First-principles data

HgZnS2 (R3m) was studied in r2SCAN, where its lattice constant a equals 3.980 Å and its lattice constant c equals 19.84 Å.
Experiment gives NiFe (P4/mmm) a = 2.533, c = 3.582 Å (tetrataenite, tetraauricupride type, primitive tetragonal cell, Z=1). Experiment gives NiFe (tetrataenite, P4/mmm) a density of 8.275 g/cm³ (calculated from cell). L10 NiFe (P4/mmm) was studied in PBE, where its lattice constant a equals 2.514 Å, its lattice constant c equals 3.576 Å, its density equals 8.412 g/cm³, its mean distance to the nearest neighbour equals 2.514 Å and its shortest distance between two atoms equals 2.514 Å.
Within PBE, monoclinic InSr2SbN4 (C2/m, No. 12) is found to have a lattice constant a of 11.77 Å, a lattice constant b of 3.453 Å, a lattice constant c of 5.950 Å, a density of 6.539 g/cm³, a mean distance to the nearest neighbour of 2.336 Å and a β of the conventional cell of 100.7 °.
Within PBE, monoclinic SnHfS2Se2 (C2, No. 5) is found to have a lattice constant a of 8.682 Å, a lattice constant b of 10.49 Å and a lattice constant c of 6.076 Å.
Tin-site gallium in trigonal ordered Sn0.125Ge0.75Si0.125 (P3m1, No. 156) (1/4 substitution) was studied in r2SCAN, where its lattice constant a equals 4.027 Å, its lattice constant c equals 13.36 Å, its mean distance from the doped site to its 4 nearest neighbours equals 2.428 Å and its change in volume per atom equals -1.788 %.
Measurements on InGaZnO4 (R-3m) find a density of 6.1 g/cm³ (single crystal, epitaxial film, X-ray reflectivity). InGaZnO4 (R3m) was studied in PBE, where its lattice constant a equals 3.354 Å, its lattice constant c equals 26.10 Å, its density equals 6.151 g/cm³, its mean distance to the nearest neighbour equals 2.008 Å and its shortest distance between two atoms equals 1.936 Å.
Silicon-site gallium (site 3 of 3) in trigonal TaSiC2 (P3m1, No. 156) (1/9 substitution) was studied in LDA, where its lattice constant a equals 3.203 Å, its lattice constant c equals 16.34 Å, its mean distance from the doped site to its 4 nearest neighbours equals 2.045 Å and its change in volume per atom equals 0.986 %.
Within r2SCAN, germanium-site phosphorus in cubic Si4GeC3 (P-43m, No. 215) (1/4 substitution) is found to have a lattice constant a of 4.635 Å, a mean distance from the doped site to its 4 nearest neighbours of 2.182 Å and a change in volume per atom of -1.592 %.
Tantalum-site niobium in tetragonal TaTiC2 (P4/mmm, No. 123) (1/8 substitution) was studied in r2SCAN, where its lattice constant a equals 3.118 Å, its lattice constant c equals 4.401 Å, its mean distance from the doped site to its 6 nearest neighbours equals 2.214 Å and its change in volume per atom equals 0.069 %.
triclinic ordered Sb2S0.5Te2.5 (P-1, No. 2) was studied in PBE+D3(BJ), where its lattice constant a equals 4.195 Å, its lattice constant b equals 7.229 Å, its lattice constant c equals 10.21 Å, its density equals 6.388 g/cm³, its mean distance to the nearest neighbour equals 2.968 Å and its mean distance from S to its 6 nearest neighbours equals 2.960 Å.
Within PBE, tetragonal Si3C (P-4m2, No. 115) is found to have a lattice constant a of 3.438 Å and a lattice constant c of 5.026 Å.
Experimentally, AlN (Fm-3m) has a = 4.045 Å (powder). Experimentally, AlN (wurtzite, P63mc) has a density of 3.3 g/cm³ (298 K). Within PBEsol, B1 AlN is found to have a lattice constant a of 4.055 Å, a density of 4.083 g/cm³, a mean distance to the nearest neighbour of 2.027 Å and a mean distance from Al to its 6 nearest neighbours of 2.027 Å.
Zn substituting for Ga (site 3 of 3) in Ga3Al3N5As (Cm) (11.1% Zn) was studied in PBE, where its lattice constant a equals 12.38 Å, its lattice constant b equals 3.247 Å, its lattice constant c equals 7.921 Å, its mean distance from the doped site to its 4 nearest neighbours equals 2.063 Å and its change in volume per atom equals -0.419 %.
Within r2SCAN, phosphorus-site silicon (site 2 of 4) in monoclinic ordered Al0.25In0.5Ga0.25P (Pm, No. 6) (25% Si-doped) is found to have a lattice constant a of 6.742 Å, a lattice constant b of 3.976 Å, a lattice constant c of 7.016 Å, a mean distance from the doped site to its 4 nearest neighbours of 2.527 Å and a change in volume per atom of 2.555 %.
Within PBE+D3(BJ), AlPS2Se2 (P-4) is found to have a lattice constant a of 5.860 Å and a lattice constant c of 8.690 Å.
Within PBE, trigonal SrBa2O3 (P-3m1, No. 164) is found to have a lattice constant a of 3.871 Å and a lattice constant c of 9.515 Å.